Calculated properties

Q: What does hybrid DFT (HSE06) give for monoclinic Ba2CN2I2 [C2/m, monoclinic]?
A: The theoretical smallest direct gap is 4.909 eV.

Task: estimate the hybrid DFT (HSE06) result for monoclinic Ba2SrCdS4 [P2/m, monoclinic].
Answer: theoretical smallest direct gap 2.847 eV and hole effective mass (harmonic mean over directions) 0.646 m_e

Q: What does DFT (LDA) give for cubic TiPdSi [F-43m, cubic]?
A: The theoretical smallest direct gap is 1.525 eV.

Q: What does DFT (r2SCAN) give for tetragonal In2GeTe [I-42d, tetragonal] (under biaxial strain of +1.6% in the (001) plane, other dimensions fixed) (remark: doubtful: the gap is so narrow that the bands may be crossed or inverted)?
A: The theoretical smallest direct gap is 0.027 eV.

Q: What does HSE06+D3 give for monoclinic RhAlI6 [C2, monoclinic]?
A: The theoretical smallest direct gap is 2.413 eV.

Q: What does hybrid DFT (HSE06) give for tetragonal SnSi3 [P-4m2, tetragonal] (at 1 GPa)?
A: The theoretical smallest direct gap is 1.047 eV.

Task: estimate the HSEsol result for triclinic YPSe4 [P-1, triclinic] (at 0.5 GPa).
Answer: theoretical smallest direct gap 2.119 eV

Task: estimate the r2SCAN+D3(BJ)-ATM result for In2AlGaSe6 [P1] (at 4 GPa).
Answer: theoretical smallest direct gap 1.546 eV

Q: What does HSEsol give for rhombohedral NaGeP [R3m, rhombohedral]?
A: The theoretical smallest direct gap is 2.127 eV.

Task: estimate the DD-r2SCANH result for trigonal CdZnTe2 [P3m1, trigonal].
Answer: theoretical smallest direct gap 1.789 eV

Q: What does hybrid DFT (HSE06) give for monoclinic BAl2N3 [Cc, monoclinic] (-1% (100) biaxial strain)?
A: The theoretical smallest direct gap is 4.601 eV.

Q: What does optB88-vdW give for monoclinic Rb2TlInBr4 [P2/m, monoclinic]?
A: The theoretical smallest direct gap is 2.732 eV.

Task: estimate the r2SCAN-L result for HfTi2GeO8 [Pmmm].
Answer: theoretical smallest direct gap 1.444 eV

Q: What does TPSSh give for rhombohedral Tl3SbSe3 [R3m, rhombohedral] (lattice parameters set to Tl3AsSe3 values)?
A: The theoretical smallest direct gap is 1.067 eV.

Q: What does MN15 give for rhombohedral Sr4SSe3 [R-3m, rhombohedral]?
A: The theoretical smallest direct gap is 4.940 eV.

Task: estimate the DFT (PBEsol) result for monoclinic CsKLi2ZrTe4 [P2, monoclinic].
Answer: theoretical smallest direct gap 1.571 eV

Experiment gives unstrained MoTe2 (P63/mmc) a smallest direct gap of 1.03 eV (room-temperature photoluminescence).
Task: estimate the GW (G0W0 from r2SCAN) result for 3R-molybdenum ditelluride [R3m, rhombohedral] (-1.5% (0001) biaxial strain).
Answer: theoretical smallest direct gap 1.574 eV

Q: What does GLLB-SC give for hexagonal AlB2N3 [P63mc, hexagonal] (at 4 GPa)?
A: The theoretical smallest direct gap is 7.624 eV.

Q: What does DFT (r2SCAN) give for rhombohedral PdZnF6 [R-3, rhombohedral]?
A: The theoretical smallest direct gap is 2.157 eV.

Task: estimate the GFN1-xTB (tight binding) result for 3R-MoSSe [R3m] (-0.75% biaxial strain in the (0001) plane) (remark: doubtful: it relaxed to a cell whose proportions differ from the given one's by over 8%).
Answer: theoretical smallest direct gap 1.385 eV

Q: What does r2SCAN+D3(BJ)-ATM give for orthorhombic LuTaN2O [Pmc21, orthorhombic]?
A: The theoretical smallest direct gap is 2.426 eV.

When AlN (P63mc) is measured, the band gap is 6.2 eV (wurtzite, 300 K, direct).
Task: estimate the hybrid DFT (HSE06) result for wurtzite aluminum nitride [P63mc, hexagonal].
Answer: theoretical smallest direct gap 5.623 eV

Task: estimate the revM11 result for tetragonal MgCd2ZnS4 [P-42m, tetragonal].
Answer: theoretical smallest direct gap 7.563 eV

Task: estimate the DSH result for monoclinic MgH4O2Br2 [C2/m, monoclinic].
Answer: theoretical smallest direct gap 8.012 eV

Q: What does hybrid DFT (HSE06) give for MgCd3S2Se2 [R3m] (+1% biaxial strain in the (0001) plane)?
A: The theoretical smallest direct gap is 1.298 eV, the total energy per atom referenced to zero strain is 1.708 meV per atom and the mean biaxial stress (tension positive) is 1.290 GPa.

Q: What does HISS give for NaAlSe2 [C2/c] (+1.6% biaxial strain in the (001) plane)?
A: The theoretical smallest direct gap is 4.066 eV.

Task: estimate the DFT (r2SCAN) result for monoclinic BaSr2Tl3S3Cl3 [Cm, monoclinic].
Answer: theoretical smallest direct gap 3.082 eV

Task: estimate the DFT (LDA) result for orthorhombic TlGaAl3As5 [Imm2, orthorhombic].
Answer: theoretical smallest direct gap 0.551 eV

Q: What does hybrid DFT (HSE06) give for CsMgBiBr6 [P312]?
A: The theoretical smallest direct gap is 4.437 eV.

Task: estimate the DFT (r2SCAN) result for orthorhombic Rb4HCl3 [Cmmm, orthorhombic] (at 2 GPa).
Answer: theoretical smallest direct gap 4.602 eV

In the lab, unstrained TaNO (C2/m) shows a smallest direct gap of 2.59 eV (powder, optical).
Task: estimate the HISS+SOC result for gamma-TaNO (uniaxial strain ∥ [001]: -1.5%).
Answer: theoretical smallest direct gap 4.248 eV

Task: estimate the DD-RSH-CAM+SOC result for rhombohedral Sc3Al2AgSe8 [R3m, rhombohedral].
Answer: theoretical smallest direct gap 1.182 eV